According to SevenNet-l3i5 (machine-learned potential), Ir5Pt (space group P4/mmm) has a volume per atom of 15 A^3/atom.
Measurements on HgO (Imm2) find a volume of 16.13 Å³/atom (diffraction). According to DFT-r2SCAN, hexagonal HgO (space group #186) has a volume per atom of 17 A^3/atom.
According to r2SCAN+SOC, GaAl2BP4 (space group Pm) has a volume per atom of 18 A^3/atom.
At the DFT-PBEsol level, monoclinic In3PS3 (space group #8) shows a volume per atom of 26 A^3/atom.
Measurements on Si3N4 (P63/m) at ambient pressure find a volume of 10.40 Å³/atom (295 K, diffraction). At the DFT-r2SCAN level, beta-Si3N4 (at 6 GPa) shows a volume per atom of 10 A^3/atom.
According to DFT-PBEsol, orthorhombic W3Ta8Mo (space group #71) has a volume per atom of 17 A^3/atom.
According to r2SCAN+D4, Lu2O2Te (space group P-3m1) (+0.5% biaxial strain in the (10-10) plane) has a volume per atom of 18 A^3/atom.
At the DFT (LDA) level, hexagonal Au5Ag (space group #189) shows a volume per atom of 17 A^3/atom.
According to PET-OMat-S (machine-learned potential), rhombohedral BaMgAu2 (space group #166) has a volume per atom of 28 A^3/atom.
At the DFT-r2SCAN level, hexagonal KBeP (space group #187) shows a volume per atom of 21 A^3/atom.
According to SevenNet-l3i5 (machine-learned potential), rhombohedral CoNiGeSi3 (space group #160) (-0.8% uniaxial deformation along [0001]) has a volume per atom of 13 A^3/atom.
At the CHGNet 0.3.0 (machine-learned potential) level, CoSb2-type IrN2 (+2.4% (010) biaxial strain) (remark: doubtful) shows a volume per atom of 10 A^3/atom.
According to DFT-HSE06, monoclinic AgS (space group #12) (remark: doubtful: it relaxed to a cell whose proportions differ from the given one's by over 8%) has a volume per atom of 21 A^3/atom.
At the DFT-PBEsol level, tetragonal Cd3Pt4Al (space group #139) shows a volume per atom of 16 A^3/atom.
At the DFT-PBEsol level, rhombohedral CdHg4S2Se3 (space group #160) shows a volume per atom of 27 A^3/atom.
According to mBEEF, Pt3Al (space group Pm-3m) (-1.5% uniaxial strain along [111]) has a volume per atom of 14 A^3/atom.